First-principles data

r2SCAN+rVV10 gives antiperovskite SnCa3O (Pm-3m) (remark: doubtful: it includes the strain energy of another functional's geometry) a formation energy of -1.84 eV/atom.
HSE06 predicts that Bi2GaZr3Hf3 (P-62m) (+4.5% (11-20) biaxial strain) has a DOS near E_F (about ±0.2 eV) of 0.189 states/eV per atom.
LDA gives SrLi2Na2P2 (R-3m) a formation energy of -0.73 eV/atom.
r2SCAN+D3(BJ) gives MoNb2TaS8 (Pmm2) (uniaxial [100] strain of -0.5%) a unit-cell parameter a of 3.276 Å, a lattice parameter b of 12.20 Å, a c of 5.719 Å, a ρ of 5.225 g/cm³, a mean nearest-neighbour distance of 2.442 Å and a minimum first-shell coordination distance d_min of S of 2.424 Å.
PBEsol gives Ti4FeAl2O (P-3m1) a formation energy of -0.88 eV/atom.
MS0 gives ZnPd2Mg (P4/mmm) (P4/mmm configuration, 67% heteroatomic pairs) (remark: doubtful: it includes the strain energy of another functional's geometry) an energy per atom referenced to the Fm-3m atomic arrangement of -15.92 meV per atom.
HSE06 gives ZrMg2GeO6 (R3) a calculated minimum vertical band gap of 6.189 eV.
In the lab, unstrained V2O5 (Pmmn) shows a smallest direct gap of 2.3 eV (powder, diffuse reflectance). HSE06 predicts that V2O5 (Pbam) ([010], [001] shear strain component = +3%) has a calculated minimum vertical band gap of 2.570 eV.
WC gives PdZr3Hf3Sb2 (P-62m) (+1.5% (0001) biaxial strain) a calculated band gap of 0.00 eV.
LDA gives Al2LaBaO6 (P4/mmm) (remark: doubtful: it includes the strain energy of another functional's geometry) a formation energy of -3.39 eV/atom.
PET-OMAD-S (machine-learned potential) predicts that W3Ta (Immm) has an average volume per atom of 16.1 Å^3/atom.
PBEsol predicts that Al5GaFe4 (P4/mmm) (nonmagnetic calculation) has a DOS near E_F (about ±0.4 eV) of 0.927 states/eV per atom and an energy relative to the ferromagnetically initialized state of 18.94 meV per Fe atom.
HSE06 predicts that Al3InP4 (Amm2) (in the unit cell of GaAl3P4) has a mean nearest-neighbour distance of 2.341 Å and a ⟨d⟩ from the In site to its 4 NNs of 2.460 Å.
PBEsol+DMFT predicts that CuNb3 (Cmmm) has a largest paramagnetic-state d-shell local moment at long times of 0.115 μ_B, a maximum instantaneous local moment of a d shell of 1.750 μ_B and a mass enhancement m*/m of 1.107.
vdW-DF2 gives stannite CdCu2GeSe4 a reflectance R at λ = 589 nm of 27.11 %, an index of refraction n for 589 nm light of 2.628, a k at 589 nm of 1.122, an index of refraction n for 193 nm light of 1.572 and a k at 193 nm of 1.865.
HSE06 predicts that Ta2PbBaO6 (P4/mmm) (remark: doubtful: it includes the strain energy of another functional's geometry) has a formation energy of -2.50 eV/atom.